[r2SCAN] Ca₂As₃ (space group P2/c), (20-3) surface plane: γ_surf = 0.60 J m⁻²
[r2SCAN] ScTiN₂ (space group R-3m): net spin moment = 0.00 Bohr magnetons per atom
[r2SCAN] Mn₃Co₂ (space group R-3m): ρ_calc = 7.61 g/cm³, energy above the convex hull of competing phases = 85 meV atom⁻¹, cohesive energy = 3.95 eV/atom, total density of states (TDOS) at E_F = 0.71 per eV per atom
[r2SCAN] La₂NiSn₆ (space group Amm2): formation energy from the elements = -0.58 eV/atom
[r2SCAN] Sc₃IrO (space group Cmcm): net spin moment = 0.00 Bohr magnetons per atom
[r2SCAN] LiAuS (space group Fddd): mean atomic volume = 19.1 A^3/atom [observed: volume = 18.69 Å³/atom (153 K, diffraction)]
[r²SCAN+rVV10] Cu₂Ga₂Te₃S (space group C2), (110) surface plane: γ_surf = 0.53 J m⁻²
[r2SCAN] Cu5O2(PO4)2 (space group P-1): theoretical VBM–CBM gap = 1.16 eV
[r2SCAN] half-Heusler LiInSn (space group F-43m), (111) surface: γ_surf = 0.68 J m⁻²
[r²SCAN+rVV10] orthorhombic SiSe2 (space group Ibam), (310) surface: γ_surf = 0.13 J m⁻²
[r²SCAN+rVV10] chalcopyrite ZnSiAs2 (space group I-42d): B_0 = 80 GPa
[r²SCAN+rVV10] CaRh₂O₄ (space group Pnma): formation energy from the elements = -1.72 eV/atom
[r2SCAN] SbP3O9 (space group Cc): ρ_calc = 3.07 g/cm³, energy above the convex hull of competing phases = 0 meV atom⁻¹, cohesive energy = 5.04 eV/atom
[r2SCAN] Co2TiSi (space group Fm-3m), (211) surface: γ_surf = 2.79 J m⁻²
[the RPA on the bulk modulus (on r²SCAN's orbitals)] Y₂GaGe₂ (space group Immm): B_RPA = 92.6 GPa
[r2SCAN] alpha-quartz SiO2 (space group P3121): B_0 = 38 GPa [observed: bulk modulus = 36.5 GPa (quartz, isotropic polycrystalline average)]
[r2SCAN] La₃GdO (space group P4/mmm): formation energy from the elements = -1.18 eV/atom
[HSE06] Ba(C₆H₄O₂N)(NO₃) (space group P-1): theoretical VBM–CBM gap = 4.45 eV
[r2SCAN] ThPt₂ (space group I4/mmm): G-modulus = 67 GPa, Young's modulus of elasticity = 176 GPa
[r²SCAN+rVV10] Ca₅Y₃Se₈ (space group R-3m): mean atomic volume = 24.7 A^3/atom
[r2SCAN] SrCa₃O₄ (space group Cmmm): mean atomic volume = 14.6 A^3/atom
[HSE06] ZnMoN₂ (space group P6₃mc): theoretical E_g (direct) = 2.04 eV
[r2SCAN] Zr2Zn2Al (space group Cmmm): formation energy from the elements = -0.43 eV/atom
[HSEsol] Sr2OTe (space group P4/nmm): mean atomic volume = 26.3 A^3/atom